Computed values

## AgCuIn2Te2S2 [Fmm2, #42]
DFT (r2SCAN) results
crystallographic density D_x: 5.508 g cm⁻³
mean nearest-neighbor separation: 2.472 Å
lattice parameter along the a axis: 8.394 Å
cell parameter along the b axis: 8.650 Å
c lattice constant: 11.96 Å
mean interatomic distance between sulfur and its 4 nearest neighbouring atoms: 2.494 Å

## Ti6CrIr5 [Cmmm, #65]
DFT (r2SCAN) results
crystallographic density D_x: 12.30 g cm⁻³
mean nearest-neighbor separation: 2.643 Å
lattice parameter along the a axis: 4.257 Å
cell parameter along the b axis: 12.77 Å
c lattice constant: 6.454 Å
mean interatomic distance between iridium and its 8 nearest neighbouring atoms: 2.680 Å

## La3Cu4Al2In2 [Fmm2]
DFT-PBEsol results
crystallographic density D_x: 6.825 g cm⁻³
mean nearest-neighbor separation: 2.631 Å
lattice parameter along the a axis: 10.71 Å
cell parameter along the b axis: 11.12 Å
c lattice constant: 7.797 Å
mean interatomic distance between aluminum and its 4 nearest neighbouring atoms: 2.502 Å

## MnIr3 [P63/mmc]
DFT (r2SCAN) results
remark: not the ground state
crystallographic density D_x: 18.84 g cm⁻³
mean nearest-neighbor separation: 2.664 Å
lattice parameter along the a axis: 5.452 Å
c lattice constant: 4.324 Å
mean interatomic distance between manganese and its 12 nearest neighbouring atoms: 2.695 Å

## ZrTiSn2S4Se4 [P-1]
r2SCAN+D3(BJ) results
crystallographic density D_x: 4.736 g cm⁻³
mean nearest-neighbor separation: 2.558 Å
lattice parameter along the a axis: 7.070 Å
cell parameter along the b axis: 7.141 Å
c lattice constant: 7.340 Å
mean interatomic distance between zirconium and its 6 nearest neighbouring atoms: 2.621 Å

## Ta2Mo4RuIr [Pmmm, #47]
DFT (r2SCAN) results
crystallographic density D_x: 13.62 g cm⁻³
mean nearest-neighbor separation: 2.576 Å
lattice parameter along the a axis: 4.995 Å
cell parameter along the b axis: 4.996 Å
c lattice constant: 5.076 Å
mean interatomic distance between tantalum and its 14 nearest neighbouring atoms: 2.915 Å

## SrCaLaFe3O9 [P3m1, #156]
DFT (r2SCAN) results
crystallographic density D_x: 5.705 g cm⁻³
mean nearest-neighbor separation: 2.063 Å
lattice parameter along the a axis: 5.414 Å
c lattice constant: 6.628 Å
mean interatomic distance between strontium and its 12 nearest neighbouring atoms: 2.723 Å
mean interatomic distance between calcium and its 12 nearest neighbouring atoms: 2.706 Å

## MnWFeB2 [Cmmm, #65]
DFT-PBEsol results
crystallographic density D_x: 11.24 g cm⁻³
mean nearest-neighbor separation: 2.063 Å
lattice parameter along the a axis: 7.572 Å
cell parameter along the b axis: 7.780 Å
c lattice constant: 3.171 Å
mean interatomic distance between manganese and its 6 nearest neighbouring atoms: 2.213 Å

## Li2SiTeSe2 [Cmc21, #36]
DFT-PBEsol results
crystallographic density D_x: 3.679 g cm⁻³
mean nearest-neighbor separation: 2.384 Å
lattice parameter along the a axis: 12.11 Å
cell parameter along the b axis: 7.258 Å
c lattice constant: 6.729 Å
mean interatomic distance between tellurium and its 4 nearest neighbouring atoms: 2.689 Å

## La2Al2PbGe3 [P3m1, #156]
DFT-PBEsol results
crystallographic density D_x: 6.462 g cm⁻³
mean nearest-neighbor separation: 2.727 Å
lattice parameter along the a axis: 4.432 Å
c lattice constant: 11.44 Å
mean interatomic distance between germanium and its 3 nearest neighbouring atoms: 2.647 Å
mean interatomic distance between lead and its 3 nearest neighbouring atoms: 2.753 Å

## NbMo2N3 [P6322, #182]
DFT (r2SCAN) results
crystallographic density D_x: 8.828 g cm⁻³
mean nearest-neighbor separation: 2.189 Å
lattice parameter along the a axis: 4.985 Å
c lattice constant: 5.714 Å
mean interatomic distance between molybdenum and its 6 nearest neighbouring atoms: 2.190 Å
mean interatomic distance between niobium and its 6 nearest neighbouring atoms: 2.193 Å

## Ag4Hg2Sn2Se3STe4 [Cm, #8]
DFT-PBEsol results
crystallographic density D_x: 6.489 g cm⁻³
mean nearest-neighbor separation: 2.610 Å
lattice parameter along the a axis: 12.32 Å
cell parameter along the b axis: 8.886 Å
c lattice constant: 8.648 Å
conventional-cell β: 90.08 °

## Ti4HfGe3 [I4/mcm, #140]
DFT (r2SCAN) results
crystallographic density D_x: 7.341 g cm⁻³
mean nearest-neighbor separation: 2.627 Å
lattice parameter along the a axis: 10.10 Å
c lattice constant: 5.216 Å
mean interatomic distance between hafnium and its 6 nearest neighbouring atoms: 2.685 Å

## In3AlGaPAs4 [C2]
hybrid DFT (HSE06) results
crystallographic density D_x: 5.048 g cm⁻³
mean nearest-neighbor separation: 2.513 Å
lattice parameter along the a axis: 5.865 Å
cell parameter along the b axis: 29.53 Å
c lattice constant: 5.865 Å
conventional-cell β: 90.14 °

## TiTa2Si5Ge [C2, #5]
DFT (r2SCAN) results
crystallographic density D_x: 7.900 g cm⁻³
mean nearest-neighbor separation: 2.576 Å
lattice parameter along the a axis: 4.773 Å
cell parameter along the b axis: 8.306 Å
c lattice constant: 6.605 Å
conventional-cell β: 90.05 °

## RbICl [Cmcm, #63]
hybrid DFT (HSE06) results
crystallographic density D_x: 2.841 g cm⁻³
mean nearest-neighbor separation: 3.020 Å
lattice parameter along the a axis: 7.055 Å
cell parameter along the b axis: 23.68 Å
c lattice constant: 6.935 Å
average distance from Cl to the nearest atom: 2.586 Å

## Ta2NbCo2Mo4 [C2/m, #12]
DFT-PBEsol results
crystallographic density D_x: 11.78 g cm⁻³
mean nearest-neighbor separation: 2.628 Å
lattice parameter along the a axis: 13.15 Å
cell parameter along the b axis: 3.153 Å
c lattice constant: 6.872 Å
conventional-cell β: 108.9 °

## TlAlSe2 [I4/mcm, #140]
DFT-PBEsol results
crystallographic density D_x: 6.419 g cm⁻³
mean nearest-neighbor separation: 2.609 Å
lattice parameter along the a axis: 7.981 Å
c lattice constant: 6.324 Å
mean interatomic distance between aluminum and its 4 nearest neighbouring atoms: 2.424 Å
measured: a = 8.131, c = 6.325 Å

## BaSr3Ir4 [Pm, #6]
DFT (r2SCAN) results
crystallographic density D_x: 8.483 g cm⁻³
mean nearest-neighbor separation: 2.744 Å
lattice parameter along the a axis: 5.728 Å
cell parameter along the b axis: 4.562 Å
c lattice constant: 8.758 Å
conventional-cell β: 90.69 °

## CoMg3Zn5 [P-62m, #189]
DFT (r2SCAN) results
crystallographic density D_x: 5.503 g cm⁻³
mean nearest-neighbor separation: 2.610 Å
lattice parameter along the a axis: 7.347 Å
c lattice constant: 2.961 Å
mean interatomic distance between zinc and its 11 nearest neighbouring atoms: 2.786 Å
mean interatomic distance between magnesium and its 11 nearest neighbouring atoms: 2.823 Å

## Pt2SnGeSe2 [P21, #4]
hybrid DFT (HSE06) results
crystallographic density D_x: 10.50 g cm⁻³
mean nearest-neighbor separation: 2.525 Å
lattice parameter along the a axis: 6.158 Å
cell parameter along the b axis: 6.128 Å
c lattice constant: 6.201 Å
conventional-cell β: 91.61 °

## Ir4Rh6NiPt3 [P1, #1]
DFT (r2SCAN) results
crystallographic density D_x: 17.21 g cm⁻³
mean nearest-neighbor separation: 2.652 Å
lattice parameter along the a axis: 4.688 Å
cell parameter along the b axis: 7.150 Å
c lattice constant: 7.153 Å
mean interatomic distance between platinum and its 12 nearest neighbouring atoms: 2.716 Å

## AlGa4Sb3Se3 [Pmm2]
DFT (r2SCAN) results
crystallographic density D_x: 4.842 g cm⁻³
mean nearest-neighbor separation: 2.480 Å
lattice parameter along the a axis: 4.171 Å
cell parameter along the b axis: 12.45 Å
c lattice constant: 5.997 Å
mean interatomic distance between aluminum and its 4 nearest neighbouring atoms: 2.641 Å

## TiReMoS3Se3 [Cm, #8]
r2SCAN+D3(BJ) results
crystallographic density D_x: 6.331 g cm⁻³
mean nearest-neighbor separation: 2.428 Å
lattice parameter along the a axis: 12.65 Å
cell parameter along the b axis: 3.260 Å
c lattice constant: 9.843 Å
conventional-cell β: 121.0 °